- Cu₄Ca₃Ge in I4/mcm: r2SCAN heat of formation -0.06 eV per atom
- zinc-blende gallium(III) arsenide: HSE06 heat of formation -0.45 eV per atom [measured: formation enthalpy -87.7 kJ/mol (298 K, tin solution calorimetry)]